Computed values

r2SCAN run on rhombohedral Cd2Pt3O8 (R-3m) finished: electron band mass = 1.30 m0
r2SCAN+rVV10 run on monoclinic Rb6Au2ICl3 (C2/m) finished: Rb 4p electron count per atom (filled states) = 6.0, mean energy of the filled rubidium 4p states measured from the valence band edge = -9.87 eV, Au 5d electron count per atom (filled states) = 10, mean energy of the filled gold 5d states measured from the valence band edge = -1.09 eV, I 5p electron count per atom (filled states) = 5.7, mean energy of the filled iodine 5p states measured from the valence band edge = -1.04 eV
r2SCAN run on hexagonal Hf3Zr3FeGa2 (P-62m) finished: Hf 5d electron count per atom (filled states) = 3.0, occupied Hf 5d band centre relative to EF = -1.55 eV, Zr 4d electron count per atom (filled states) = 3.1, occupied Zr 4d band centre relative to EF = -1.67 eV, Fe 3d electron count per atom (filled states) = 6.9, occupied Fe 3d band centre relative to EF = -2.00 eV
r2SCAN+rVV10 run on hexagonal Ca3PdSn3Bi2 (P-62m) finished: spectral position of the reflectivity minimum = 660 nm, reflectance at the dip = 46 %
r2SCAN+rVV10 run on triclinic C24H24B2O6 (P-1) finished: O 2p electron count per atom (filled states) = 4.5, mean energy of the filled oxygen 2p states measured from the valence band edge = -5.57 eV
r2SCAN run on ScMn6Ge6 (P6/mmm) finished: largest on-site spin moment (sphere-integrated) = 2.42 μB, relative energy of the lowest-lying non-altermagnetic spin structure (lowest altermagnet taken as zero) = -198 meV per magnetic atom; vs measured: ordered moment 1.94 μB (for Mn, 300 K, neutron powder diffraction)
r2SCAN+rVV10 run on CsBiCl14 (P1) finished: mean atoms-in-molecules (AIM) charge on Cs = 0.90 e, mean atoms-in-molecules (AIM) charge on Bi = 1.72 e, mean atoms-in-molecules (AIM) charge on Cl = -0.19 e
r2SCAN+rVV10 run on monoclinic C4H14N2O6S2Zn (C2/c) finished: energy separation between the two highest valence bands = 0.00 eV